DFT results

In the lab, YF3 (Pnma) shows a volume of 11.96 Å³/atom (diffraction).
Q: What does PBE+D3 give for beta-yttrium(III) fluoride?
A: The average volume per atom is 12.3 Å3/atom.

Experiment gives ZnMoO4 (P-1) a volume of 14.27 Å³/atom (diffraction).
Task: estimate the revPBE+D3 result for triclinic zinc molybdenum oxide (remark: D3 may have made this false).
Answer: average volume per atom 14.4 Å3/atom

Q: What does r2SCAN meta-GGA give for Zr5Sn3 (P63/mcm)?
A: The average volume per atom is 22.8 Å3/atom.

When ScAu (Pm-3m) is measured, the formation enthalpy is -152 kJ/mol.
Task: estimate the revTPSS result for ScAu (Pm-3m).
Answer: formation energy from the elements -0.77 eV atom⁻¹

In experiments on Si3N4 (Fd-3m), a = 7.738 Å (γ, spinel).
Task: estimate the vdW-DF-cx result for γ-trisilicon tetranitride (Fd3̄m, no. 227).
Answer: cell parameter a 7.764 Å

In experiments on NbN (phase not stated), the formation enthalpy is -235.1 kJ/mol (298 K).
Task: estimate the MACE-MPA-0 (a learned potential that was trained on PBE), at its own relaxed structure and not DFT's result for cubic niobium(III) nitride.
Answer: formation energy from the elements -0.87 eV atom⁻¹

Task: estimate the RPBE result for zinc tantalate (P4₂/mnm, no. 136).
Answer: cell parameter a 4.840 Å and cell parameter along the c axis 9.300 Å

Experiment gives CsCl (Pm-3m) a bulk modulus of 17.12 GPa (CsCl structure, Murnaghan fit to 45 kbar, piston displacement compression).
Q: What does r²SCANh give for alpha-caesium chloride (Pm3̄m, no. 221)?
A: The bulk modulus is 18 GPa.

Task: estimate the HSE06 hybrid DFT result for PbTaSe2 (P-6m2).
Answer: net spin moment 0.05 μB/atom

As measured, LuCd4O(BO3)3 (Cm) has a volume of 11.77 Å³/atom (293 K, diffraction).
Q: What does r2SCAN meta-GGA give for LuCd4O(BO3)3 (Cm)?
A: The average volume per atom is 11.8 Å3/atom.

Q: What does B3LYP give for ZrSiS (P4/nmm)?
A: The TD is 542 K.

Q: What does RPA give for HoIr₂ (Fd3̄m, no. 227) (using the r²SCAN-relaxed structure)?
A: The formation energy from the elements is -0.83 eV atom⁻¹.

Experiment gives Cs2CuCl4 (I4/mmm) a saturation moment per atom of 0.1457 μB (along c, 2 K, magnetometry).
Task: estimate the r²SCANh result for caesium tetrachlorocuprate (Pnma, no. 62).
Answer: net spin moment 0.14 μB/atom

In the lab, Bi2WO6 (Pca21) shows a = 5.441, b = 16.44, c = 5.47 Å (298 K, powder XRD, on the paper's own axes).
Task: estimate the DFT-LDA result for γ-bismuth tungsten oxide.
Answer: cell parameter a 5.371 Å, lattice parameter b 16.312 Å and cell parameter along the c axis 5.358 Å

Q: What does HSE06+D3 give for Ca₃Al₂Si₃O₁₂ (Ia3̄d, no. 230)?
A: The optical dielectric constant is 2.98.

In the lab, CuSO4 (Pnma) shows an ordered moment of 0.83 μB (for Cu, 4.2 K).
Task: estimate the SCAN result for CuSO4 (Pnma).
Answer: spin magnetic moment μS on the copper atom 0.73 μB

When CaMg(CO3)2 (R-3) is measured, the C33 is 115 GPa (Brillouin scattering) and the C44 is 39.8 GPa (dolomite, 298 K).
Q: What does r2SCAN meta-GGA give for dolomite CaMg(CO3)2 (R-3)?
A: The elastic stiffness constant C33 is 116 GPa, the elastic stiffness constant C44 is 42.3 GPa and the elastic stiffness constant C66 is 70.3 GPa.

Task: estimate the RPBE result for strontium bismuth niobium oxide (Cmc2₁, no. 36).
Answer: formation energy from the elements -2.13 eV atom⁻¹

Experimentally, Ca(OH)2 (P-3m1) has a shear modulus of 21.2 GPa (single crystal, Brillouin scattering), a Young's modulus of 52.2 GPa (single crystal, Brillouin scattering), a Poisson's ratio of 0.23 (single crystal, Brillouin scattering), a C11 of 102 GPa (portlandite, single crystal, Brillouin spectroscopy), a C12 of 32.1 GPa (single crystal, Brillouin scattering) and a C13 of 8.4 GPa (single crystal, Brillouin scattering).
Task: estimate the vdW-DF2 result for Ca(OH)2 (P-3m1).
Answer: isotropic shear modulus 20.4 GPa, polycrystalline elastic modulus E 50.8 GPa, Poisson's ratio of a randomly oriented polycrystal 0.243, elastic stiffness constant C11 100 GPa, elastic stiffness constant C12 30.7 GPa and elastic stiffness constant C13 10.4 GPa

Q: What does vdW-DF2 give for filled skutterudite CeFe4P12 (Im-3)?
A: The spin magnetic moment μS on the cerium atom is 0.00 μB.

As measured, TiF3 (R-3c) has a = 5.426, c = 13.634 Å (VF3 type).
Q: What does LAK give for rhombohedral titanous fluoride?
A: The cell parameter a is 5.242 Å and the cell parameter along the c axis is 13.809 Å.

Task: estimate the evGW0 result for hexagonal yttrium monoaluminate (P6₃/mmc, no. 194) (using the r²SCAN-relaxed structure).
Answer: computed bandgap 6.44 eV

When CePO4 (P21/c) is measured, the volume is 12.50 Å³/atom (diffraction).
Q: What does vdW-DF-cx give for monazite cerous phosphate?
A: The average volume per atom is 12.4 Å3/atom.

In the lab, CdSiP2 (I-42d) shows a band gap of 2.1 eV (single crystal).
Q: What does HSE06 hybrid DFT give for CdSiP2 (I-42d)?
A: The computed bandgap is 2.03 eV.